Calculated properties

SeTeV, two-dimensional crystal
functional: LDA
net spin moment: 0.23 μB per atom

O₄RuTa in Cmmm, No. 65
functional: HSE03
net spin moment: 0.17 μB per atom

LiMn₂Te₄ in Fd3̄m, No. 227, FM state
functional: PBE
net spin moment: 1.00 μB per atom

NbReS₂Se₂ in P3m1, No. 156
functional: LDA
net spin moment: 0.00 μB per atom

Co₂IrPt in C2/m, No. 12, (001) plane strained biaxially by +1%
functional: PBE
net spin moment: 1.10 μB per atom

AgCoW₄ in R3̄m, No. 166
functional: PBEsol
net spin moment: 0.06 μB per atom

Al₃Co₂ in R3̄m, No. 166
functional: PBE
net spin moment: 0.24 μB per atom

LiMnSeTe in Cm, No. 8, -1.5% [100] uniaxial strain
functional: PBEsol
net spin moment: 0.00 μB per atom

EuO in R3m, No. 160
functional: r2SCAN
remark: not the ground state
net spin moment: 0.00 μB per atom
experiment: EuO (phase not stated): saturation moment per atom 3.5 μB (low-temperature saturation)

Cd₃MnTe₄ in Pmm2, No. 25, (001) plane strained biaxially by +1.5%
functional: B3LYP
net spin moment: 0.00 μB per atom

F₄K₂Mn in I4/mmm, No. 139
functional: HSE06
net spin moment: 0.00 μB per atom

Mn2ZnS3 in C2/m, Immm order
functional: HSE03
remark: not the ground state
net spin moment: 1.67 μB per atom

B₂Mn in P6/mmm, No. 191, +3% biaxial (0001) strain at constant perpendicular cell length
functional: LDA
net spin moment: 0.00 μB per atom
experiment: unstrained B2Mn (AlB2 type, P6/mmm): saturation moment per atom 0.0633 μB

VO2(B) in C2/m, +1.6% biaxial strain in the (001) plane
functional: HSEsol
net spin moment: 0.33 μB per atom

FeNiAsBr in P3m1
functional: LDA
net spin moment: 0.48 μB per atom

Ag₄GaMn₂Sn in R3̄m, No. 166
functional: SCAN
net spin moment: 1.08 μB per atom

Mg₃MnO₄ in C2/m, No. 12, -1.5% [001] uniaxial strain
functional: PBEsol
net spin moment: 0.00 μB per atom

MnCoNiGe in F-43m
functional: PBEsol
net spin moment: 1.20 μB per atom
experiment: MnCoNiGe (alloy, Fm-3m): saturation moment per atom 1.025 μB (5 K, magnetisation isotherm to 50 kOe)

TaCrN2 in P-3m1
functional: PBE
remark: doubtful
net spin moment: 0.37 μB per atom

CHf₃N₃V in Amm2, No. 38
functional: LDA
net spin moment: 0.03 μB per atom

Au₄Cr in I4/m, No. 87, -0.5% [100] uniaxial strain
functional: PBE
net spin moment: 0.77 μB per atom

AgNiO₄Si in P2₁2₁2₁, No. 19
functional: PBE+U
net spin moment: 0.00 μB per atom

Ti2CrPt in Fm-3m, on the lattice of Ti2MoPt
functional: PBEsol
net spin moment: 0.00 μB per atom

AgCo in Pm3̄m, No. 221
functional: SCAN
net spin moment: 1.01 μB per atom

fcc Co, at a pressure of 5 GPa
functional: PBE
net spin moment: 1.62 μB per atom
experiment: Co (fcc, Fm-3m) at ambient pressure: saturation moment per atom 1.74 μB (saturation magnetization)

AlFeLa₂O₆ in P4/mmm, No. 123
functional: LDA
net spin moment: 0.37 μB per atom

cubic CsMnF3 in Pm-3m
functional: PBEsol0
remark: not the ground state
net spin moment: 1.00 μB per atom

CuCoPtNi in Pmmm
functional: PW91
net spin moment: 0.67 μB per atom

FeGe₃Y in Cmmm, No. 65
functional: PBE
net spin moment: 0.00 μB per atom

calcite-type BO₃V in R3̄c, No. 167
functional: HSE03
net spin moment: 0.40 μB per atom
experiment: saturation moment per atom 0.362 μB (single crystal, static magnetisation)

A-Nd₂O₃
functional: HSE06
net spin moment: 1.20 μB per atom

B20 MnSi in P213, +1% uniaxial strain along [110]
functional: AM05
net spin moment: 0.45 μB per atom
experiment: unstrained MnSi (P213): saturation moment per atom 0.2 μB (below Curie temperature)